Computed values

According to MACE-MPA-0 (machine-learned potential), the (100) tetragonal MgHg2Te3 surface (I-4m2, no. 119) (6.9 Å thick film) has a surface energy of 0.16 J/m².

According to DFT-PBE, the (10-10) rhombohedral AlCu surface (R-3m, no. 166) (4.8 Å thick film) has a work function of 4.32 eV.

According to DFT (LDA), a neutral Ru vacancy defect (Vac_Ru) in tetragonal TiNbRu2 (P4/mmm, no. 123) (cell size N_atoms = 32) has a density of states within about 0.4 eV of the Fermi level of 0.705 states/eV per atom.

At the DFT (LDA) level, monoclinic Tl4InNbS6 (Cm, no. 8) shows a theoretical widest gap near the Fermi level of 0.518 eV and a theoretical gap between filled and empty levels of 0.518 eV.

At the HSE06@PBE level, sinoite (disilicon dinitride oxide) shows a theoretical band gap of 6.51 eV.

At the optB86b-vdW level, a neutral C vacancy defect (Vac_C) (next to 3 Ti and 3 Zr) in trigonal ZrTi2C3 (P-3m1, no. 164) (cell size N_atoms = 24) shows a density of states within about 0.4 eV of the Fermi level of 0.251 states/eV per atom.

According to DFT-PBEsol, tetragonal SiC3 (P-4m2, no. 115) has a density of 3.350 g/cm³, a mean distance to the nearest neighbour of 1.686 Å, a mean distance from C to its 4 nearest neighbours of 1.702 Å and a mean distance from Si to its 4 nearest neighbours of 1.829 Å.

At the DFT-PBEsol level, Ga incorporated on the Si sublattice (Ga_Si) (site 2 of 4) in trigonal NbSiC2 (P3m1, no. 156) (25% Ga-doped) shows a lattice constant a of 3.236 Å.

At the SevenNet-l3i5 (machine-learned potential) level, a neutral Ni vacancy defect (Vac_Ni) in L12 Pt3Ni (32-site supercell, μ_Pt at the Pt-rich limit) shows a defect formation energy of 0.53 eV.

At the r2SCAN+D3(BJ) level, cubic Na4H3F (Pm-3m, no. 221) shows an energy of formation of -0.98 eV per atom.

According to DFT-PBE, antifluorite lithium sulphide (Fm-3m, no. 225) has a mean electronic relative permittivity of 3.888.

At the DFT-PBE level, trigonal HfWN2 (P3, no. 143) shows a density of states within about 0.4 eV of the Fermi level of 0.155 states/eV per atom.

At the HSEsol level, monoclinic hafnia (P21/c, no. 14) shows a theoretical band gap of 5.52 eV. When it is measured, the band gap is 5.7 eV (monoclinic).

At the HSE06@PBE level, rhombohedral GaAlSb2 (R3m, no. 160) shows a theoretical band gap of 0.89 eV.

At the DFT-PBE level, a 2D sheet of monoclinic TiSnPtSe6 (Cm, no. 8) (1 layer thick) shows an electron affinity of 4.83 eV.

According to DFT-PBE, substitutional Si (Si_Ge) (site 1 of 2) in R8 germanium (1 in every 32 substituted) has a lattice constant a of 9.992 Å, a lattice constant c of 5.970 Å, a mean distance from the doped site to its 4 nearest neighbours of 2.472 Å and a change in volume per atom of -0.599 %.

At the DFT-PBEsol level, the (010) surface of OsSe2 (Pnnm) (11.9 Å film) shows a mean distance to the nearest neighbour of 2.410 Å, a distance between the film's outermost nuclei of 10.55 Å and a shortest distance between two atoms of 2.319 Å.

At the r2SCAN+D3(BJ) level, a 2D sheet of orthorhombic Cu2WP2Cl2 (Fmm2, no. 42) (layer count 4) shows a cleavage energy of 0.44 J/m².

According to PBE+D3(BJ), a 2D sheet of 2H-WSSe (P63mc, no. 186) (layer count 2) (remark: doubtful) has an ionization potential of 5.65 eV.

According to MS2, the (11-20) rhombohedral Al2PAs surface (R3m, no. 160) (17.9 Å thick film) has a theoretical smallest direct gap of 1.719 eV.

According to DFT-PBE, a neutral Si-on-Ge antisite (site 1 of 6) in Ge3Si4 (P1) (28-atom cell, Si-rich) has a defect formation energy of 0.04 eV.

According to DFT-r2SCAN, the (11-20) rhombohedral Al2NP surface (R3m, no. 160) (10.3 Å thick film) has an electron affinity of 3.93 eV.

According to DFT-PBE, polar orthorhombic zirconium dioxide has a theoretical smallest direct gap of 3.977 eV. As measured, ZrO2 (monoclinic, P21/c) has a smallest direct gap of 5.3 eV (electron energy loss spectroscopy).

At the HSE06@PBE level, a sheet of BN (P-6m2) (3 layers) shows an ionization potential of 6.60 eV.